AM05 gives Cd₂SeS (space group Pmn2₁, no. 31) a volume of 27 Å³ per atom. LDA gives BaAgNiP₂ (space group I4̄m2, no. 119) a C33 of 58.30 GPa and a C44 of 53.38 GPa. LDA predicts that Te substituting for As (next to 1 Ga and 3 In) in InGa2As2Sb (space group P3m1) (25% Te) has a lattice constant a of 4.201 angstrom, a c lattice constant of 10.69 angstrom, an average bond length at the dopant site (4 nearest neighbors) of 2.834 angstrom and a change in cell volume per atom of 5.426 %. HSE06 gives CrPS₄ (space group C2/m, no. 12) a net magnetic moment μ of 0.5 μB/atom. revPBE predicts that the (001) NaBiO₂ surface (space group C2/c, no. 15) (film 7.2 angstroms in thickness) has an EA of 2.7 eV. PBEsol predicts that the neutral point defect V_F in Li₄NF (space group I4₁/a, no. 88) (supercell of 24 atoms) has an average outward movement of the atoms coordinating the defect site of 0.043 angstrom and a maximum host-atom displacement of 0.046 angstrom. In the lab, bulk MgO (Fm-3m) shows a band gap of 7.8 eV. PBE0@PBE predicts that the (001) MgO surface (film 6.3 angstroms in thickness) has a calculated electronic band gap of 5.8 eV. PBE predicts that the (101̄1) ilmenite-type ZnSnO₃ surface (space group R3̄, no. 148) (film 8.8 angstroms in thickness) has an average distance from each atom to its closest neighbor of 2.010 angstrom, an extent of the slab's atomic coordinates along the surface normal of 8.770 angstrom and a minimum interatomic distance of 1.930 angstrom. PW91 predicts that MoReS₄ (space group Cm, no. 8) has a DOS within ~0.2 eV of E_F of 0.447 states/eV per atom. PBEsol predicts that the point defect Cd_Li (3-fold site) in LiCaSn (space group P6̄m2, no. 187) (1-in-12 replacement) (remark: doubtful) has a DOS within ~0.4 eV of E_F of 0.344 states/eV per atom. PBE+D3(BJ) gives the neutral point defect V_Se (site 2 of 5) in Mo₄Se₅S₃ (space group Cm, no. 8) (24-atom simulation cell, with respect to the elemental phases) a formation energy of 2.9 eV. MACE-MPA-0 (machine-learned potential) predicts that CoNiCu (space group P3m1, no. 156) has a bulk modulus K of 172 GPa.